Q: What does r2SCAN give for MgZrPd<sub>2</sub> (Fm-3m) (remark: metallic, and in good metals electrons carry most of the heat)?
A: The Pugh ratio (K/G) is 3.28, the speed of longitudinal sound waves is 4.87 km s⁻¹, the transverse speed of sound is 2.27 km s⁻¹, the average sound velocity is 2.55 km s⁻¹, the Debye temperature is 294 K and the lower limit of lattice thermal conductivity is 0.78 W/mK.

Task: estimate the r²SCAN+rVV10 shifted to the HSE06 gap result for CdIn<sub>4</sub>As<sub>4</sub>S (R3m).
Answer: index of refraction at 589 nm for light polarized perpendicular to the c-axis 3.58 and real part of the refractive index for E ∥ c at 589 nm 3.48

Q: What does r2SCAN give for GaNbS<sub>2</sub> (P-6m2)?
A: The absolute value of eQV_zz/h at the niobium nucleus is 24.8 MHz, the highest-frequency Nb NQR line is 4.14 MHz, the EFG V<sub>zz</sub> (S) is 0.60 ×10²¹ V/m², the sulfur electric field gradient (EFG) asymmetry parameter is 0.00, the absolute value of eQV_zz/h at the sulfur nucleus is 1.01 MHz and the highest-frequency S NQR line is 0.505 MHz.

Q: What does r2SCAN give for Hf4CuC3 (P63/mmc)?
A: The CIE L* is 74, the CIELAB red-green coordinate a* is -1, the color parameter b* is 2 and the colour coordinate C* (CIELAB) is 2.

Task: estimate the r2SCAN result for KPtS2O9 (P-1).
Answer: cohesive energy E<sub>c</sub> including the spin-orbit interaction 4.15 eV atom⁻¹

Task: estimate the r2SCAN result for Na<sub>2</sub>RuO<sub>3</sub> (C2/c).
Answer: net magnetic moment μ 0.00 μB per atom

Q: What does r²SCAN+rVV10 give for C<sub>12</sub>H<sub>14</sub>N<sub>4</sub>O<sub>5</sub> (P-1)?
A: The enthalpy of formation is -0.38 eV atom⁻¹.

Task: estimate the HSE06 result for CsGaS<sub>3</sub> (P2<sub>1</sub>/c).
Answer: theoretical band gap 3.66 eV
As measured, it has a band gap of 2.78 eV (powder, optical absorption edge).

Q: What does r2SCAN give for La<sub>8</sub>CuZn<sub>2</sub> (C2/m)?
A: The C11 is 49.9 GPa, the C12 is 28.5 GPa, the C13 is 27.6 GPa, the C22 is 50.3 GPa, the C23 is 25.3 GPa and the C33 is 53.1 GPa.

Q: What does r²SCAN+rVV10 give for AuS<sub>2</sub>Br<sub>2</sub> (P-1)?
A: The effective electron mass at 19° to the ab-plane normal is 0.52 m_e, the electron effective mass along an axis tilted 16 degrees from [1−10] is 1.1 m_e and the electron effective mass along an axis tilted 12 degrees from [110] is 9.4 m_e.

Task: estimate the r2SCAN result for MnScAlS<sub>4</sub> (Imma).
Answer: EFG V<sub>zz</sub> (Mn) 1.78 ×10²¹ V/m², manganese electric field gradient (EFG) asymmetry parameter 0.53, absolute value of eQV_zz/h at the manganese nucleus 14.2 MHz, highest-frequency Mn NQR line 4.06 MHz, EFG V<sub>zz</sub> (Sc) 1.44 ×10²¹ V/m² and scandium electric field gradient (EFG) asymmetry parameter 0.46

Task: estimate the r2SCAN result for La<sub>2</sub>ScInO (P4/mmm).
Answer: mean interband ε″ (800–2500 nm) 33

Q: What does r2SCAN give for Fe<sub>2</sub>Ni<sub>7</sub> (P-31m)?
A: The plasma frequency is 5.95 eV, the root-mean-square Fermi velocity is 4.37 ×10⁵ m/s, the ρλ is 8.92 ×10⁻¹⁶ Ω m², the minimum plasma energy ħω_p is 5.73 eV, the maximum Drude plasma frequency is 6.06 eV and the electrical resistivity times electron mean free path (ρ·λ) for transport along the best axis is 8.35 ×10⁻¹⁶ Ω m².

Q: What does r2SCAN give for Zn<sub>2</sub>SiF<sub>8</sub> (C2/m)?
A: The splitting of the top two valence bands is 0.00 eV.

Q: What does r2SCAN give for Ba<sub>3</sub>In<sub>8</sub>Ge<sub>3</sub> (Immm)?
A: The Ge 4s orbital occupancy per atom is 1.7, the germanium 4s band centre (filled states only, Fermi level at zero) is -7.76 eV, the Ge 4p orbital occupancy per atom is 2.7 and the germanium 4p band centre (filled states only, Fermi level at zero) is -2.55 eV.

Task: estimate the r2SCAN result for ErOs<sub>2</sub>Si<sub>2</sub> (I4/mmm).
Answer: bare conduction-electron plasma energy E<sub>p</sub> 4.80 eV, lowest unscreened intraband plasma energy over electric-field directions 4.45 eV, lowest plasmon excitation energy 21.25 eV, Q<sub>LSP</sub> (−ε′/ε″) at 633 nm 0.04, solar absorptance of an opaque sample 47 % and fraction of daylight transmitted by a 10-nm-thick film 46 %

Q: What does r2SCAN give for ScZr<sub>3</sub>Zn<sub>4</sub> (P4/mmm)?
A: The worst-axis ρ<sub>0λ</sub> is 29.5 ×10⁻¹⁶ Ω m².

Q: What does r²SCAN+rVV10 give for Sr<sub>5</sub>YTe<sub>6</sub> (C2/m)?
A: The Y 4d orbital occupancy per atom is 2.0, the Te 5s orbital occupancy per atom is 1.8, the tellurium 5s band centre (filled states only, Fermi level at zero) is -12.24 eV, the Te 5p orbital occupancy per atom is 5.2 and the tellurium 5p band centre (filled states only, Fermi level at zero) is -3.83 eV.

Q: What does r2SCAN give for Ti<sub>3</sub>VFe<sub>2</sub> (P4/mmm)?
A: The K<sub>0</sub> is 162 GPa.

Task: estimate the r²SCAN+rVV10 result for Rb<sub>2</sub>Sc<sub>2</sub>Sb<sub>2</sub>O (I4/mmm).
Answer: first-neighbor distance r(Sc–O) 2.25 Å, first-neighbor distance r(Sc–Sb) 3.00 Å and first-neighbor distance r(Rb–O) 3.43 Å

Q: What does r2SCAN give for NdOsSi3 (I4mm)?
A: The average partial charge on neodymium by Bader partitioning is 1.60 e, the average partial charge on osmium by Bader partitioning is -2.17 e and the average partial charge on silicon by Bader partitioning is 0.19 e.

Q: What does HSE06 give for KTbP<sub>2</sub>O<sub>7</sub>·2H<sub>2</sub>O (P2<sub>1</sub>/c) (remark: 4f levels left out)?
A: The theoretical band gap is 6.88 eV.

Q: What does r²SCAN+U give for Cs<sub>2</sub>RbCeCl<sub>6</sub> (Fm-3m)?
A: The first-neighbor distance r(Ce–Cl) is 2.74 Å, the first-neighbor distance r(Rb–Cl) is 3.09 Å and the first-neighbor distance r(Cs–Cl) is 4.13 Å.

Task: estimate the r²SCAN+rVV10 result for PdTeCl2 (P-1).
Answer: effective mass of electrons 0.70 m_e